Simulation summary

With PBE+U, we obtain for Ba2CrMnO6 [Fm-3m] a computed E_g sampled on the k-grid (possibly larger than the full-zone gap, set to 0 when less than 0.1 eV) of 0.00 eV.
With MACE-MPA-0 (machine-learned potential), we obtain for ordered K0.5Li0.5NbO3 [R3] a formation enthalpy of -2.60 eV/atom.
With DFT (PBEsol), we obtain for chalcopyrite BeSiN2 [I-42d] (-0.8% uniaxial strain along [001]) a mean transverse normal strain of 0.252 %.
With DFT (PBEsol), we obtain for ordered YTa0.5Nb0.5O4 [C2] (under uniaxial strain of -1.5% in the [001] direction) a min. optical phonon freq. at Γ (imag. as negative) of 126.9 cm⁻¹.
Calculations on TiMo3Se8 [Imm2] with LAK yield a mean density of states in a window of roughly ±0.4 eV centred on E_F of 0.308 states/eV per atom.
Calculations on cubic spinel CuRh2O4 (at 9 GPa) with DFT (PBE) (remark: doubtful: the average over energy may be far from the value at the Fermi level itself, and can even change the other way) yield a mean density of states in a window of roughly ±0.4 eV centred on E_F of 0.593 states/eV per atom and a spin polarization near the Fermi level of -46.49 %.
With DFT-LDA, we obtain for ordered Sn0.125Ge0.75Si0.125 [Cm] ((001) biaxial strain, ε = +3%) a mean density of states in a window of roughly ±0.2 eV centred on E_F of 0.069 states/eV per atom, a strain energy of 16.50 meV atom⁻¹ and a direction-averaged in-plane stress σ_ip (positive for tension) of 3.561 GPa.
Calculations on SiO2 [P6422] with PET-OMAD-S (machine-learned potential) yield a volume of 13.9 Å³/atom. As measured, SiO2 (P6422) has a volume of 13.23 Å³/atom (diffraction).
With DFT (PBEsol), we obtain for Cu2CoPtAl4 [Cmmm] ((100) biaxial strain, ε = -1%) a mean density of states in a window of roughly ±0.2 eV centred on E_F of 0.386 states/eV per atom, a spin polarization near the Fermi level of -17.07 %, a largest on-site spin moment of 0.455 μ_B, a strain energy of 0.964 meV atom⁻¹ and a direction-averaged in-plane stress σ_ip (positive for tension) of -0.912 GPa.
With DFT (PBEsol), we obtain for C15 Laves phase BaPd2 [Fd-3m] a Hill-averaged shear modulus G_H of 31.66 GPa, a Young's modulus E in the Hill approximation of 85.04 GPa, a C11 of 118.6 GPa, a C12 of 75.95 GPa, a C44 of 41.25 GPa and a Poisson's ratio ν_H in the Hill approximation of 0.343.
With DFT (PBEsol), we obtain for Ag2CuSn [P21/m] a shortest Cu nearest-neighbour distance of 2.699 Å and a longest Cu–neighbour distance in the first coordination sphere of 3.025 Å.
With PET-OMat-S (machine-learned potential), we obtain for BaGaGeH [P3m1] a formation enthalpy of -0.49 eV/atom.
Calculations on La4N2O3 [Pnnm] with SevenNet-l3i5 (machine-learned potential) yield a min. optical phonon freq. at Γ (imag. as negative) of -35.87 cm⁻¹.
Calculations on In2BP2As [Imm2] with SCAN yield a CBM effective mass of 0.31 m_0.
With DFT (r2SCAN), we obtain for hcp silver a mean density of states in a window of roughly ±0.2 eV centred on E_F of 0.269 states/eV per atom and an average electron speed at the Fermi level of 14.25 10⁵ m/s.
With PET-OMat-S (machine-learned potential), we obtain for NiAuZn2Ge2 [R3m] a C44 of 19.24 GPa, a Poisson's ratio ν_H in the Hill approximation of 0.406, a longitudinal sound velocity v_l (polycrystalline) of 3.688 km/s, an aggregate shear-wave velocity V_S of 1.467 km/s and a θ_D^el of 191.6 K.
With DFT (PBEsol), we obtain for Mn2SnTiO6 [R3] a CBM effective mass of 0.43 m_0.
Calculations on TaWSe4 [P-3m1] (under uniaxial strain of +1.6% in the [1-100] direction) with DFT (PBE) yield a mean density of states in a window of roughly ±0.4 eV centred on E_F of 0.351 states/eV per atom.
With SevenNet-l3i5 (machine-learned potential), we obtain for TiHfGe2Si2 [C2] a min. optical phonon freq. at Γ (imag. as negative) of 99.24 cm⁻¹.
With PBEsol+D3(BJ), we obtain for AlB3N4 [Imm2] (at 1 GPa) a computed smallest direct gap of 2.772 eV.
With DFT-LDA, we obtain for a two-dimensional (2D) nanosheet of ordered Sn0.5Ge0.5Bi2Se4 a CBM effective mass of 0.11 m_0.
With DFT-LDA, we obtain for In4SeS3 [P1] (+1.5% biaxial strain in the (001) plane, other dimensions held) a computed band gap of 1.08 eV.
Calculations on willemite-II silicon nitride (+1.12% [001]/[110] shear strain) with HSE06@PBE yield a computed smallest direct gap of 5.598 eV. In the lab, unstrained Si3N4 (c (cubic), Fd-3m) shows a band gap of 4.8 eV.
Calculations on ordered GaP0.75As0.25 [Cm] with DFT (PBEsol) yield a mass per unit volume of 4.477 g/cm³, an avg. NN distance r_NN of 2.363 Å, a cell parameter a of 12.88 Å, a lattice parameter b of 3.884 Å, a cell parameter along the c axis of 6.726 Å and a lattice angle β of the conventional cell of 100.0 deg.